BiBeCl5 in Cmcm / r2SCAN+rVV10 / volume per atom: 27 Å^3/atom
Sc2PtSn in Pnma, orthorhombic / r2SCAN meta-GGA / volume per atom: 21 Å^3/atom
BiTe2 in P4/nmm / GGA-PBE / volume per atom: 32 Å^3/atom
Na4CaMo2S6 in C2, monoclinic / r2SCAN meta-GGA / volume per atom: 22 Å^3/atom
Cs2WO4 (caesium tungstate) in C2, monoclinic / r2SCAN+rVV10 / volume per atom: 23 Å^3/atom
Pb2CoTaO6 in Imm2, orthorhombic / r2SCAN+U / volume per atom: 13 Å^3/atom
cubic perovskite PbMoO3 in Pm-3m / r2SCAN meta-GGA / volume per atom: 13 Å^3/atom
LiCu2P2 in I4/mmm, tetragonal / r2SCAN meta-GGA / volume per atom: 14 Å^3/atom; vs observed: volume 14.43 Å³/atom (diffraction)
Bi2I3Cl3 in Fdd2, orthorhombic / DFT-LDA / volume per atom: 35 Å^3/atom
TlCu2(CN)3 in Cm, monoclinic / r2SCAN meta-GGA / volume per atom: 17 Å^3/atom
LaAuCd in P-62m, hexagonal / r2SCAN meta-GGA / volume per atom: 25 Å^3/atom; vs observed: volume 24.74 Å³/atom (diffraction)
IrZnAl2 in P42/mnm / r2SCAN meta-GGA / volume per atom: 17 Å^3/atom
NaAcSiSe4 in P21, monoclinic / r2SCAN+rVV10 / volume per atom: 28 Å^3/atom
FeCrS3 in Pnma, orthorhombic / r2SCAN meta-GGA / volume per atom: 18 Å^3/atom
PbSe in R3m / GGA-PBE / volume per atom: 37 Å^3/atom; vs observed: PbSe (Fm-3m): volume 28.71 Å³/atom (diffraction)
LaNi4Al in Cmmm / r2SCAN meta-GGA / volume per atom: 15 Å^3/atom
CsPbI3 (caesium lead iodide) in Fddd, orthorhombic / r2SCAN+rVV10 / volume per atom: 50 Å^3/atom; vs observed: CsPbI3 (Pnma): volume 44.51 Å³/atom (295 K, diffraction)
BaCaZr2O6 in R3, rhombohedral / r2SCAN meta-GGA / volume per atom: 14 Å^3/atom
Li7GaSi in P3m1, trigonal / r2SCAN meta-GGA / volume per atom: 15 Å^3/atom
TlReO4 (thallous perrhenate) in Cmcm, orthorhombic / r2SCAN meta-GGA / volume per atom: 20 Å^3/atom; vs observed: TlReO4 (P21/c): volume 18.22 Å³/atom (diffraction)
Ba2LuO3Cl in P4/nmm, tetragonal / r2SCAN meta-GGA / volume per atom: 20 Å^3/atom
RuP3 in P-1, triclinic / r2SCAN+rVV10 / volume per atom: 15 Å^3/atom
BPSe3 in P213, cubic / r2SCAN meta-GGA / volume per atom: 36 Å^3/atom
K2NaFeO2 in P42/mnm, tetragonal / r2SCAN meta-GGA / volume per atom: 20 Å^3/atom